Simulation summary

[DFT-r2SCAN] Li2Cu3MnF8 [R-3m]: magnetic moment = 0.4 μB/atom
[DFT-PBE] RbKNiSb₂ [Cmcm]: magnetic moment = 0.0 μB/atom
[revPBE] VSn₂S₆, ultrathin sheet: magnetic moment = 0.1 μB/atom
[DFT-r2SCAN] CaCo₃Pt₄O₁₂ [Im3̄]: magnetic moment = 0.5 μB/atom
[DFT-r2SCAN] MnCoNi [P3m1], (0001)-plane biaxial strain: +3%: magnetic moment = 1.9 μB/atom
[DFT (LDA)] Co₃Pd₂ [I4/mmm], ferromagnetic (110) sheets with alternating magnetization: magnetic moment = 0.0 μB/atom
[DFT (LDA)] Na₂V₃Cl₈ [R3̄m] (remark: not the ground state): magnetic moment = 0.7 μB/atom
[PBE+U] GdRuAl₃ [Pm3̄m]: magnetic moment = 0.5 μB/atom
[DFT-PBE] MnRuAs [P-62m], -1% biaxial strain in the (0001) plane: magnetic moment = 1.3 μB/atom; vs experimental value: unstrained MnRuAs (Fe2P type, P-62m): saturation moment per atom 1.3 μB
[DFT-PBE] Y₆CoBr₁₀ [P1̄], under uniaxial strain of -1% in the [100] direction (remark: doubtful: the cells may differ in a second way, such as a distortion that only some of them made, so their differences needn't come from the stated change): magnetic moment = 0.0 μB/atom
[DFT-HSE06] Cr₂Te₃ [R3̄]: magnetic moment = 0.0 μB/atom; vs experimental value: Cr2Te3 (P-31c): net moment 0.8 μB/atom (from magnetisation measurements)
[PW91] Pb₂CuB₂O₆ [R3̄m], under an applied pressure of 12 GPa: magnetic moment = 0.1 μB/atom